Simulation summary

Task: estimate the r²SCAN+U result for the cobalt manganese iron oxide CoMnFeO4 [No. 91].
Answer: volume 10.6 A^3/atom

Task: estimate the r²SCAN+D3 result for CdH2O2 [No. 36].
Answer: volume 10.3 A^3/atom
When CdH2O2 (Cm) is measured, the volume is 9.85 Å³/atom (diffraction).

Q: What does r²SCAN+U give for the chromium rhenium oxide CrReO4 [No. 109]?
A: The volume is 10.5 A^3/atom.
In the lab, CrReO4 (C2/m) shows a volume of 10.23 Å³/atom (diffraction).

Task: estimate the PBE0 result for barite-type BaBeF4.
Answer: volume 14.0 A^3/atom
As measured, it has a volume of 13.86 Å³/atom (diffraction).

Task: estimate the r²SCAN+rVV10 result for RbBe2F5 [R3].
Answer: volume 14.2 A^3/atom
Measurements on RbBe2F5 (P1) find a volume of 14.31 Å³/atom (diffraction).

Task: estimate the r2SCAN result for LuCdGa intermetallic [No. 186].
Answer: volume 21.2 A^3/atom

Q: What does r2SCAN give for ordered W0.5Mo0.5F3 [No. 14]?
A: The volume is 14.2 A^3/atom.

Task: estimate the HSEsol result for the cesium beryllium gold sulfide CsBeAuS2 [No. 67].
Answer: volume 23.5 A^3/atom

Task: estimate the r2SCAN result for the potassium molybdenum oxide K2MoO4 [No. 164].
Answer: volume 18.8 A^3/atom
In the lab, K2MoO4 (C2/m) shows a volume of 18.21 Å³/atom (diffraction).

Task: estimate the PBE result for pyrite-type RhSe2.
Answer: volume 18.8 A^3/atom
Experimentally, it has a volume of 17.84 Å³/atom (diffraction).

Task: estimate the r2SCAN result for Li2RhF7 [P42/m].
Answer: volume 15.7 A^3/atom

Q: What does r²SCAN+U+rVV10 give for the molybdenum chloride MoCl2 [No. 2]?
A: The volume is 25.1 A^3/atom.
When MoCl2 (Cmce) is measured, the volume is 24.79 Å³/atom (diffraction).

Q: What does PBE give for cubic CaMn7O12?
A: The volume is 10.1 A^3/atom.
Experimentally, CaMn7O12 (R-3) has a volume of 9.98 Å³/atom (diffraction).

Q: What does HSE06 give for the strontium chromium oxide SrCrO2 [No. 123]?
A: The volume is 13.6 A^3/atom.

Q: What does r2SCAN give for NpBeB4 [Pbam]?
A: The volume is 9.5 A^3/atom.

Q: What does r2SCAN give for BaBi2O2F4 [I4/mmm]?
A: The volume is 16.5 A^3/atom.